Simulation summary

Compound & Symmetry & Case & experiment & Theory & Remark & Result \\
\hline
Ti2PtPdGa2 & P-6m2 & - & - & PET-MAD-S 1.6 (machine-learned potential) & - & compression modulus 149 GPa \\
NiCu4 & I4/m & -1.2% biaxial strain in the (001) plane & - & AM05 & - & N(E) within ~0.2 eV of E$_F$ 0.419 states/eV per atom; E(ε) − E(0) 1.664 meV atom⁻¹; half-trace of the in-plane stress tensor (compression negative) -2.157 GPa \\
ordered Sr$_{0.25}$Ba$_{0.75}$S & No. 123 & - & - & LDA & - & computed direct gap E$_g$,dir 1.979 eV \\
delafossite ScCuO$_2$ & No. 166 & +1.5% biaxial strain in the (11-20) plane, other dimensions held & unstrained ScCuO2 (3-layer polytype, R-3m): optical gap 3.88 eV (powder, UV-vis absorption spectra) & r2SCAN0 & - & computed direct gap E$_g$,dir 4.724 eV; E(ε) − E(0) 7.285 meV atom⁻¹; half-trace of the in-plane stress tensor (compression negative) 5.959 GPa \\
Hf$_5$Pd$_3$ & No. 123 & - & - & r2SCAN & - & volume 19.1 A^3/atom \\
ordered BeMgSe$_{0.5}$Te$_{1.5}$ & No. 115 & - & - & LDA & - & elastic stiffness constant C$_{33}$ 85.39 GPa; elastic stiffness constant C$_{44}$ 17.67 GPa; Poisson's ratio (Voigt–Reuss–Hill average) 0.335; polycrystalline longitudinal sound velocity 4.228 km s⁻¹; transverse sound velocity v$_t$ of the polycrystalline aggregate 2.105 km s⁻¹; Debye temperature from elastic wave velocities 240.7 K \\
Zr$_2$CoNi & No. 11 & at 4 GPa & - & PBEsol+DMFT & - & largest lasting magnetic moment of any d shell in the paramagnetic regime 0.050 Bohr magnetons; instantaneous d-shell moment (maximum over sites) 1.418 Bohr magnetons; effective mass enhancement 1.095 \\
Pd$_2$InF$_8$ & No. 12 & +0.5% uniaxial strain along [010] & - & PBEsol & - & volume 13.9 A^3/atom \\
Ir$_2$PtZn$_4$ & No. 65 & - & - & r2SCAN & - & EPC constant λ 0.281; mean free path of electrons at 300 K 12.19 nm \\
LuScCu2O2S2 & P4mm & - & - & MACE-MPA-0 (machine-learned potential) & - & formation enthalpy -2.00 eV atom⁻¹ \\
In3Al4P4As3 & R3m & - & - & r2SCAN+SOC & - & computed band gap 1.15 eV \\
ordered AgGaS$_{1.5}$Te$_{0.5}$ & No. 5 & -0.75% biaxial strain in the (010) plane & - & revPBE0 & - & wavenumber of the lowest-lying optical phonon at the Brillouin zone centre (negative if imaginary) 34.59 cm⁻¹ \\
orthorhombic BeSiN$_2$ & No. 33 & - & - & HSE06 & - & computed direct gap E$_g$,dir 6.663 eV \\
rhombohedral perovskite LaCuO$_3$ & - & -1% biaxial strain in the (10-10) plane & unstrained LaCuO3 (R-3c): volume 11.54 Å³/atom (diffraction) & PET-OMAD-S (machine-learned potential) & - & volume 11.4 A^3/atom \\
LuCu$_2$GaS$_4$ & No. 82 & - & - & HSE06 & without LO-TO splitting & highest-frequency Γ mode without LO–TO splitting 345 cm⁻¹ \\
LiHfIrSn & No. 216 & - & - & RPA@r2SCAN & - & formation enthalpy -0.80 eV atom⁻¹ \\
RhCo$_5$ & No. 123 & on the lattice of RhCu5 & - & HSE06 & - & wavenumber of the lowest-lying optical phonon at the Brillouin zone centre (negative if imaginary) 83.93 cm⁻¹ \\
MoSiGe & No. 153 & +1.5% biaxial strain in the (0001) plane & - & PBEsol+DMFT & - & largest lasting magnetic moment of any d shell in the paramagnetic regime 0.037 Bohr magnetons; instantaneous d-shell moment (maximum over sites) 1.702 Bohr magnetons \\
Li$_2$TiF$_6$ & No. 162 & +2.25% shear strain between [0001] and [1-100] & - & SCAN+rVV10 & - & computed direct gap E$_g$,dir 5.354 eV \\
PdPt$_5$Ag$_2$ & No. 71 & +0.8% uniaxial strain along [001] & - & EAM (force field) & - & E(ε) − E(0) 0.343 meV atom⁻¹; σ (uniaxial, tension positive) 0.909 GPa \\
Pb2Si3Ge5 & R3m & - & - & PET-OMAD-S (machine-learned potential) & - & formation enthalpy 0.20 eV atom⁻¹ \\
AgAsSe & No. 62 & - & - & r2SCAN & - & ρ$_{calc}$ 5.655 g cm⁻³; mean nearest-neighbour distance 2.440 Å; a 12.38 Å; unit cell dimension b 4.011 Å; lattice parameter c 6.190 Å; average As-site bond length (4 nearest neighbors) 2.520 Å \\
YPtAuAg & I-4m2 & -0.5% uniaxial strain along [001] & - & PBEsol & - & wavenumber of the lowest-lying optical phonon at the Brillouin zone centre (negative if imaginary) 94.42 cm⁻¹ \\
AgPtNiZn & I-4m2 & - & - & v2-sregTM & - & N(E) within ~0.2 eV of E$_F$ 0.531 states/eV per atom; Fermi velocity averaged over the Fermi surface 5.621 10⁵ m/s \\
ordered In$_{0.5}$Al$_{1.5}$NAs & No. 156 & - & - & PET-OMAD-S (machine-learned potential) & - & volume 17.5 A^3/atom \\
Ge$_3$Sn$_6$C & No. 160 & at 6 GPa & - & rVV10 & - & N(E) within ~0.2 eV of E$_F$ 0.144 states/eV per atom \\
Pd$_2$Tl$_3$ & No. 164 & - & - & MACE-MPA-0 (machine-learned potential) & - & wavenumber of the lowest-lying optical phonon at the Brillouin zone centre (negative if imaginary) 44.73 cm⁻¹ \\
ω-Mo & - & - & - & GAM & without LO-TO splitting & highest-frequency Γ mode without LO–TO splitting 218 cm⁻¹ \\
ordered CdS$_{0.4}$Se$_{0.4}$Te$_{0.2}$ & No. 44 & - & - & Stillinger-Weber (force field) & - & compression modulus 53 GPa \\
LaY3O4Br2I2 & I4mm & - & - & HSE06+D3(BJ) & - & electron effective mass 1.93 m₀ \\
Ni$_6$AlAs & No. 123 & - & - & PBEsol & without LO-TO splitting & highest-frequency Γ mode without LO–TO splitting 341 cm⁻¹ \\
MnPt$_7$ & No. 225 & - & - & MACE-MPA-0 (machine-learned potential) & not the ground state & formation enthalpy -0.20 eV atom⁻¹ \\